HSE06 predicts that Ga2 Ge2 O7 (C2/c) has a theoretical electronic band gap of 4.8 eV.
r2SCAN+rVV10 predicts that S1 Sn1 (Ama2) has a shear elastic modulus of 19 GPa and a Young's modulus of elasticity of 46 GPa. Measurements on S1 Sn1 (Pnma) find a shear modulus of 23.11 GPa (polycrystal, 97% dense, ultrasonic speeds) and a Young's modulus of 39.6 GPa (ultrasonic pulse echo).
r2SCAN+rVV10 gives MgGaAsS (R3m) a total magnetic moment per atom of 0.0 Bohr magnetons per atom.
r2SCAN gives Mo1 O3 (P2₁3) a ⟨γ⟩_Wulff of 0.30 J/m^2, a relative area of the most exposed facet family in the Wulff construction of 70 %, a flatness of the equilibrium crystal habit of 1, an equilibrium crystal shape (ECS) elongation of 1, a Wulff shape sphericity Ψ of 0.94 and a formation energy ΔEf for a 5 nm crystallite of -2.000 eV/atom.
r2SCAN gives Sc5CN4 (I4/m) an enthalpy of formation of -1.8 eV/atom.
r2SCAN gives CdP2H (P2/c) a high-frequency dielectric constant ε∞ (r2SCAN) of 7.42.
PBEsol gives Al1 Re4 Ta3 (I4/mmm) an enthalpy of formation of -0.3 eV/atom.
r2SCAN+rVV10 predicts that Pb4Zr3TiO12 (Pm) has a crystallographic density Dx of 7.94 g/cc, a decomposition energy (negative if stable) of 27 meV per atom and a crystal binding energy relative to isolated atoms of 6.19 eV/atom.
r2SCAN gives B6 Br1 Cs1 K2 O10 (Cm) a self-trapping energy EST of a hole of 0.56 eV and a STH level depth of 1.97 eV.
r2SCAN+U gives Mn4 Ni1 O5 (I4/m) a maximum local moment m_max of 4.22 μB, a saturation magnetization of 0.00 T and an energetic preference for ferromagnetism over the lowest-lying alternative ordering of -76 meV per magnetic atom.
r2SCAN gives Bi2 Fe1 (I4/mcm) a shear elastic modulus of 19 GPa and a Young's modulus of elasticity of 52 GPa.
r2SCAN predicts that Ga3 La2 Ru2 (P1̄) has a r²SCAN adsorption energy of H of -0.50 eV.